DFT results

DFT-PBEsol gives ZnTe (P3m1) a volume of 27.9 Å³/atom. As measured, ZnTe (F-43m) has a volume of 28.22 Å³/atom (diffraction). PET-MAD-S 1.6 (machine-learned potential) predicts that MgAl2O4 spinel (Fd-3m) (-0.8% uniaxial strain along [110]) has a volume of 9.4 Å³/atom. Experimentally, unstrained MgAl2O4 (Fd-3m) has a volume of 9.42 Å³/atom (diffraction). DFT-HSE06 predicts that MAX-phase GaSc2C has a volume of 17.3 Å³/atom. PBE0 gives trigonal FeInPbF6 (P3m1, #156) a volume of 16.2 Å³/atom. DFT-r2SCAN gives cubic RbCsSe (F-43m, #216) a volume of 47.2 Å³/atom. DFT-PBEsol predicts that tetragonal ordered YGa0.5Al0.5 (P4/mmm, #123) has a volume of 22.3 Å³/atom. DFT-r2SCAN predicts that NaAg3ZrSe4 (P-43m) (+2% biaxial strain in the (111) plane) has a volume of 28.3 Å³/atom. DFT-HSE06 gives Zr2FeRh (Cmmm) (remark: doubtful) a volume of 17.5 Å³/atom. LAK gives tetragonal VWTa2 (P4/mmm, #123) a volume of 17.1 Å³/atom. HISS predicts that AuCdAlTe3 (Cm) has a volume of 31.4 Å³/atom. DFT (LDA) gives elpasolite CLYC a volume of 26.0 Å³/atom. Measurements on it find a volume of 28.82 Å³/atom (diffraction). DFT-HSE06 gives TiAg3 (P63/mmc) (remark: doubtful) a volume of 17.7 Å³/atom. DFT-r2SCAN predicts that rhombohedral ordered Mg0.4Hg0.2Zn0.4O (R3m, #160) (at p = 6 GPa) has a volume of 12.2 Å³/atom. r2SCAN+SOC gives AlTi2C MAX phase a volume of 13.9 Å³/atom. PET-OMAD-S (machine-learned potential) gives rhombohedral InSiP (R3m, #160) a volume of 23.5 Å³/atom. DFT-r2SCAN gives Sc2MnNbO7 (Cm) a volume of 13.5 Å³/atom.